{"compound": "Mg4La2PdAu", "space_group": "Amm2", "system": "Ni substituting for Au, 1 in 4", "method": "r2SCAN meta-GGA", "substitution energy [eV]": 1.3}
{"compound": "MoAlSb", "space_group": "#107", "method": "GGA-PBEsol", "remark": "without LO-TO splitting", "top optical phonon [cm⁻¹]": 338}
{"compound": "AgAlS2 (silver thioaluminate)", "space_group": "#156", "system": "Sn_Ag, 1/9 substitution", "method": "optB88-vdW", "theoretical widest gap near the Fermi level [eV]": 1.106, "theoretical gap between filled and empty levels [eV]": 0.000, "expt.": "undoped AgAlS2 (I-42d): band gap = 3.13 eV (single crystal, room-temperature gap)"}
{"compound": "V3CrRh20", "space_group": "#42", "method": "r2SCAN meta-GGA", "density [g/cm³]": 11.61, "mean distance to the nearest neighbour [Å]": 2.640, "lattice constant a [Å]": 8.563, "lattice constant b [Å]": 16.18, "lattice constant c [Å]": 9.342, "mean distance from Cr to its 12 nearest neighbours [Å]": 2.662}
{"compound": "RhPdAgIn", "space_group": "F-43m", "method": "DFT-LDA", "density of states within about 0.4 eV of the Fermi level [states/eV per atom]": 0.366}
{"compound": "SrMnF6", "space_group": "#166", "method": "DFT-LDA", "theoretical band gap [eV]": 2.0}
{"compound": "Sn2HfSiO6", "space_group": "#146", "system": "nanosheet, 1L", "method": "r2SCAN+rVV10", "cleavage energy [J/m²]": 0.3}
{"compound": "InGa2N2As", "space_group": "Imm2", "system": "(100) surface, 5.2 Å film", "method": "HSE06 hybrid DFT", "remark": "doubtful", "theoretical smallest direct gap [eV]": 0.295}
{"compound": "TiW7", "space_group": "Im-3m", "system": "Hf substituting for Ti, 1 in 4", "method": "r2SCAN+SOC", "density of states within about 0.4 eV of the Fermi level [states/eV per atom]": 0.414}
{"compound": "Hg3Zn3S2Se4", "space_group": "#156", "system": "Va_S (q = 0) (next to 4 Hg), periodic cell with 48 atoms", "method": "HSE06 hybrid DFT", "theoretical widest gap near the Fermi level [eV]": 1.103, "theoretical gap between filled and empty levels [eV]": 1.103}
{"compound": "TaGa2Al", "space_group": "#139", "method": "r2SCAN meta-GGA", "density of states within about 0.2 eV of the Fermi level [states/eV per atom]": 0.154, "mean Fermi velocity [10⁵ m/s]": 3.465}
{"compound": "trirutile-type MgBi2O6(001) surface", "system": "9.8-Å-thick slab", "method": "LAK", "theoretical band gap [eV]": 0.9, "expt.": "MgBi2O6 (P42/mnm): band gap = 1.8 eV (approximate, n-type conducting)"}